Simulation summary

Task: estimate the DFT-LDA result for MnFe3B4 (Pm).
Answer: calculated E$_{g}$ 0.0 eV

Q: What does PET-MAD-S 1.6 (machine-learned potential) give for OsPSb (#31)?
A: The enthalpy of formation is -0.3 eV/atom.

Q: What does DFT (PBE) give for AlBe$_{4}$Cu (#216) (under biaxial strain of -3% in the (110) plane)?
A: The volumetric mass density is 3.825 g/cc, the mean nearest-neighbour distance is 2.229 Å, the distance from copper to the closest atom in its first coordination shell is 2.458 Å, the maximum first-shell Cu–neighbour separation r$_{max}$ is 2.653 Å and the strain component in the direction normal to (110) is 1.252 %.

Q: What does AM05 give for BiNaSeTe (#156)?
A: The enthalpy of formation is -0.5 eV/atom.

Task: estimate the PET-OMat-S (machine-learned potential) result for lanthanum oxyselenide (#164) ([0001] axis strained uniaxially by -2%).
Answer: energy relative to the unstrained structure 2.879 meV per atom and longitudinal stress in uniaxial tension (+) or compression (−) -2.233 GPa

Q: What does BLYP give for wurtzite silicon carbide (wurtzite-type initial configuration)?
A: The calculated E$_{g}$ is 2.6 eV.
In the lab, it shows a band gap of 3.2 eV (2H).

Q: What does DFT (PBE) give for AlCuLa$_{2}$ (#123)?
A: The atomic volume is 26 Å³/atom.

Q: What does r2SCAN meta-GGA give for molybdenum (#229)?
A: The atomic volume is 16 Å³/atom.
Experimentally, it has a volume of 15.58 Å³/atom (diffraction).

Q: What does PBE+D3(BJ) give for Al$_{7}$As$_{4}$P$_{3}$ (#5) (under biaxial strain of +2% in the (001) plane)?
A: The calculated E$_{g}$ (direct) is 1.645 eV.

Q: What does optB88-vdW give for W2Sn2S3Se5 (Pm)?
A: The electronic DOS in a window of about ±0.4 eV centered on the Fermi energy is 0.387 states/eV per atom.

Q: What does rev-vdW-DF2 give for ClGa$_{2}$Sb (#187)?
A: The enthalpy of formation is -0.3 eV/atom.

Task: estimate the rev-vdW-DF2 result for MoTaTe$_{4}$ (#187).
Answer: enthalpy of formation -0.3 eV/atom

Task: estimate the r2SCAN meta-GGA result for Ge$_{7}$Sn$_{5}$ (#5) (under biaxial strain of +1.5% in the (010) plane).
Answer: atomic volume 26 Å³/atom

Task: estimate the HSE06@PBE result for ordered W$_{0.75}$Mo$_{0.25}$O$_{3}$ (#123) (under biaxial strain of -1% in the (110) plane).
Answer: calculated E$_{g}$ 1.8 eV

Q: What does DFT (PBE) give for ruthenium dioxide (#205)?
A: The electronic DOS in a window of about ±0.4 eV centered on the Fermi energy is 0.467 states/eV per atom.

Task: estimate the DFT-LDA result for CoGa$_{5}$Lu (#123).
Answer: electronic DOS in a window of about ±0.2 eV centered on the Fermi energy 0.257 states/eV per atom

Task: estimate the DFT (PBE) result for Li$_{2}$O$_{6}$TaV (#148).
Answer: bulk modulus K 149 GPa

Q: What does PBEsol+D3(BJ) give for magnesium (#225)?
A: The bulk modulus K is 41 GPa.
Experimentally, Mg (phase not stated) has a bulk modulus of 36.7 GPa (80 K).

Q: What does DFT (PBEsol) give for Na3Cl2Br (I4/mmm) (+1% biaxial strain in the (110) plane)?
A: The lowest Γ-point phonon frequency excluding acoustic modes (imaginary reported as negative) is 57.85 1/cm, the average ε$_{∞}$ is 2.676 and the orientationally averaged refractive index in the long-wavelength limit is 1.636.

Task: estimate the AM05 result for Mo$_{2}$N$_{3}$W (#164).
Answer: electronic DOS in a window of about ±0.4 eV centered on the Fermi energy 0.453 states/eV per atom

Task: estimate the SevenNet-0 (machine-learned potential) result for AlMnNi$_{2}$ (#225) ([001] axis strained uniaxially by -3%).
Answer: atomic volume 12 Å³/atom

Q: What does MACE-MPA-0 (machine-learned potential) give for B2 ScAg (Pm-3m)?
A: The speed of sound (longitudinal, polycrystalline) is 4.337 km s⁻¹, the polycrystalline transverse sound velocity is 2.334 km s⁻¹ and the θ$_{D}$ from the mean sound velocity is 283.7 K.

Task: estimate the DFT (PBE) result for C$_{2}$N$_{2}$Ti$_{3}$V (#166).
Answer: enthalpy of formation -1.2 eV/atom

Q: What does DFT (PBE) give for AgLiO$_{6}$Ta$_{2}$ (#65)?
A: The volumetric mass density is 7.845 g/cc, the mean nearest-neighbour distance is 2.095 Å, the unit cell dimension a is 7.789 Å, the cell length b is 7.829 Å, the length of lattice vector c is 3.976 Å and the mean Ag-site bond distance (CN = 8) is 2.637 Å.

Task: estimate the MACE-MPA-0+D3(BJ) (machine-learned potential) result for Sr2ZrHfO6 (P4/mbm).
Answer: enthalpy of formation -3.6 eV/atom

Q: What does DFT-LDA give for ordered Sn$_{0.75}$Si$_{0.25}$O$_{2}$ (#5)?
A: The calculated E$_{g}$ is 1.0 eV.

Q: What does DFT (PBE) give for CInN$_{2}$Ti$_{2}$ (#8) ([100] axis strained uniaxially by -1%)?
A: The maximum first-shell C–neighbour separation r$_{max}$ is 2.310 Å and the mean transverse strain ε$_{trans}$ is 0.351 %.

Task: estimate the DFT (PBEsol) result for K2HgO2 (I4/mmm) (+0.5% uniaxial strain along [110]).
Answer: atomic volume 21 Å³/atom
Measurements on unstrained K2HgO2 (I4/mmm) find a volume of 21.42 Å³/atom (diffraction).

Q: What does Buckingham (force field) give for TiO2(B) (C2/m) (remark: without LO-TO splitting)?
A: The ω$_{max}$(Γ) is 922 1/cm.
Measurements on TiO2 (C2/m) find a highest zone-centre phonon of 857 cm⁻¹ (nanostructure, Raman spectroscopy).

Q: What does r2SCAN meta-GGA give for EuIn$_{2}$Si$_{2}$ (#99) ([001] axis strained uniaxially by +2.4%)?
A: The largest local magnetic moment (spin contribution) is 6.536 Bohr magnetons.

Q: What does PBE+U give for BaCr$_{2}$O$_{6}$Tb (#2)?
A: The atomic volume is 12 Å³/atom.

Q: What does DFT (PBEsol) give for BaSrZr2O6 (P4/mmm) (P4/mmm order with 33% unlike pairs) (remark: doubtful: it includes the strain energy of another functional's geometry)?
A: The energy difference ΔE with respect to the Imm2 ordered configuration is 15.17 meV per atom.